Computed values

- PbCl$_2$ [Pca2$_1$, No. 29]: r2SCAN+rVV10 calculated smallest direct band-gap energy E$_g$,dir 3.86 eV; vs observed: PbCl2 (Pnma): band gap = 4.86 eV (probably a direct gap, at an unstated temperature, from optical spectra, on microcrystals embedded in NaCl)
- AlFeCoO$_4$ [Imma, No. 74]: r2SCAN+U net spin moment 0.29 μB/atom; vs observed: AlFeCoO4 (spinel, Fd-3m): saturation moment per atom = 0.133 μB (0 K)
- RhCo [P$\bar{6}$m2, No. 187]: r2SCAN meta-GGA maximum local magnetic moment 2.18 μ_B, saturation magnetic polarisation J$_s$ 1.27 T, magnitude of the spin polarisation of the Fermi-level density of states 50 %, lowest energy among non-FM spin configurations, referenced to FM 63 meV per magnetic atom
- CaGeO$_3$ perovskite [Pnma, No. 62]: DFT (PBE) formation enthalpy -2.21 eV per atom; vs observed: CaGeO3 (triclinic, P-1): formation enthalpy = -1285.3 kJ/mol (298 K)
- Br [Cmcm]: r2SCAN+rVV10 V/N 31.1 Å^3/atom; vs observed: Br (Cmce): volume = 32.25 Å³/atom (80 K, diffraction)
- LaLi$_7$Ge$_2$ [R$\bar{3}$m, No. 166]: r2SCAN+rVV10 formation enthalpy -0.37 eV per atom
- α-BiI: HSE06 hybrid DFT calculated smallest direct band-gap energy E$_g$,dir 1.16 eV; vs observed: band gap = 0.17 eV (roughly, a direct gap, at 80 K, by angle-resolved photoemission, on a single crystal)
- KPH$_2$ [P2$_1$/m, No. 11]: G0W0 from r2SCAN offset of the lowest direct bandgap above the fundamental bandgap in one-shot GW before excitonic corrections 0.00 eV
- half-Heusler SnPtTi: r2SCAN meta-GGA ρ 10.14 g/cc, cohesive energy of the solid 5.48 eV per atom
- SnZn$_2$HgPd$_4$ [P4/mmm, No. 123]: r2SCAN meta-GGA ρ 11.46 g/cc, energy relative to the most stable decomposition products 54 meV per atom, cohesive energy of the solid 3.33 eV per atom, electronic DOS g(E$_F$) 0.34 per eV per atom
- LuSbO$_4$ [I4$_1$/a, No. 88]: G0W0 from r2SCAN (with r2SCAN's spin-orbit coupling added) calculated lowest direct G₀W₀ quasiparticle gap including SOC 4.69 eV, calculated G0W0+SOC direct–fundamental gap difference 0.00 eV
- W3BC4 [R3m]: DFT (PBE) net spin moment 0.00 μB/atom
- VCu$_2$KS$_4$ [Ama2, No. 40]: DFT (PBE) V/N 23.0 Å^3/atom
- Ti2VMnAs2 [P-4m2]: r2SCAN meta-GGA ρ 6.55 g/cc, energy relative to the most stable decomposition products 56 meV per atom, cohesive energy of the solid 4.60 eV per atom, electronic DOS g(E$_F$) 0.75 per eV per atom
- TiHf$_2$ScN$_5$ [Cm, No. 8]: DFT (PBEsol) ρ 8.00 g/cc
- CrLiO$_3$ [Pnma, No. 62]: r2SCAN+U V/N 8.6 Å^3/atom
- Ni7In2Si8O26 [P1]: r2SCAN+U (remark: the magnetic order is undecided) net spin moment 0.05 μB/atom
- TcRuBr$_2$Cl$_4$ [C2/m, No. 12]: r2SCAN+rVV10 ρ 4.21 g/cc, energy relative to the most stable decomposition products 2 meV per atom, cohesive energy of the solid 3.48 eV per atom
- GaAu$_2$ScSi [I4mm, No. 107]: r2SCAN meta-GGA net spin moment 0.00 μB/atom
- SbAs [Fm-3m]: DFT (PBE) ρ 6.53 g/cc, cohesive energy of the solid 2.77 eV per atom, electronic DOS g(E$_F$) 0.37 per eV per atom; vs observed: SbAs (stibarsen, R-3m): density = 6.307 g/cm³ (calculated from X-ray cell)
- SnNaAs [P6$_3$mc, No. 186]: the RPA on formation and cohesion (on PBEsol's orbitals) (remark: from white Sn) random-phase-approximation (RPA) formation energy -0.40 eV per atom
- AuPtCa$_4$N$_2$ [Amm2, No. 38]: r2SCAN meta-GGA V/N 19.3 Å^3/atom
- elpasolite Rb2NaAlF6 [Fm-3m]: r2SCAN0 V/N 13.9 Å^3/atom
- CoO$_2$H$_2$ [C2/m, No. 12]: r2SCAN+U+rVV10 fit to orders, Monte Carlo antiferromagnetic ordering temperature T_N by total-energy mapping 15 K; vs observed: CoO2H2 (β, P-3m1): Néel temperature = 12.3 K
- PdVP$_8$ [P$\bar{3}$1c, No. 163]: r2SCAN meta-GGA maximum local magnetic moment 1.21 μ_B, saturation magnetic polarisation J$_s$ 0.08 T, magnitude of the spin polarisation of the Fermi-level density of states 62 %, lowest energy among non-FM spin configurations, referenced to FM 38 meV per magnetic atom
- MoLu$_3$Sm$_3$Te$_2$ [Pnma, No. 62]: r2SCAN meta-GGA formation enthalpy -0.58 eV per atom
- Ca2Rh2In [C2/c]: r2SCAN meta-GGA V/N 22.2 Å^3/atom
- CdCsBS$_3$ [Aem2, No. 39]: r2SCAN meta-GGA net spin moment 0.00 μB/atom
- SeOBr$_2$ [P$\bar{1}$, No. 2]: r2SCAN+D4 formation enthalpy -0.36 eV per atom; vs observed: SeOBr2 (phase not stated): formation enthalpy = -140 kJ/mol (298.15 K)
- Ba$_2$GeP$_2$ [P2$_1$/c, No. 14]: r2SCAN+rVV10 V/N 29.4 Å^3/atom
- NdCu2Ge2 [I4/mmm]: DFT (PBEsol) room-temperature resistivity 11.9 micro-ohm cm
- CuFeO2 [I-42d]: r2SCAN meta-GGA calculated smallest direct band-gap energy E$_g$,dir 0.57 eV